First-principles data

When Ca2Ag (space group I4/mmm) is calculated with r2SCAN meta-GGA, the average volume per atom is 30.8 A^3/atom.
We ran rev-vdW-DF2 on W4ZrTiMo2S16 (space group Amm2) and found that its average volume per atom is 18.5 A^3/atom.
When Nb3TaVN5 (space group Cm) is calculated with r2SCAN meta-GGA, the average volume per atom is 10.4 A^3/atom.
We ran HSE06 hybrid DFT on RbSnTe2S (space group P-1) and found that its average volume per atom is 39.3 A^3/atom.
When MnCo4In3 (space group C2/m) is calculated with SevenNet-0 (machine-learned potential), the average volume per atom is 14.4 A^3/atom.
We ran rVV10 on Hf2ZrTaS8 (space group C2/m) and found that its average volume per atom is 22.0 A^3/atom.
We ran GFN1-xTB (tight binding) on AlIn2GaN4 (space group I-4) and found that its average volume per atom is 14.7 A^3/atom.
We ran GGA-PBEsol on Na2US3 (space group C2/m) and found that its average volume per atom is 22.2 A^3/atom.
We ran r2SCAN meta-GGA on V3Ni2 (space group Fmmm) and found that its average volume per atom is 12.0 A^3/atom.
When MgBeSn2As4 (space group I-4) is calculated with r2SCAN meta-GGA, the average volume per atom is 24.8 A^3/atom.
When IrRh2Al4 (space group Cmmm) is calculated with DFT-LDA, the average volume per atom is 14.4 A^3/atom.
We ran r2SCAN meta-GGA on Mg2La4Ir5RhGa8 (space group I-42m) and found that its average volume per atom is 19.6 A^3/atom.
When Ca4BiSb3O14 (space group C2/m) is calculated with GGA-PBEsol, the average volume per atom is 13.1 A^3/atom.
We ran GGA-PBEsol on K2NaBP2 (space group C2/m) and found that its average volume per atom is 26.3 A^3/atom. Experimentally, K2NaBP2 (C2/m) has a volume of 27.16 Å³/atom (diffraction).
When CsPdO6I (space group P312) is calculated with r2SCAN+D3(BJ)-ATM, the average volume per atom is 17.4 A^3/atom.
We ran MACE-MPA-0 (machine-learned potential) on Ru3NiAl6 (space group Amm2) and found that its average volume per atom is 13.5 A^3/atom.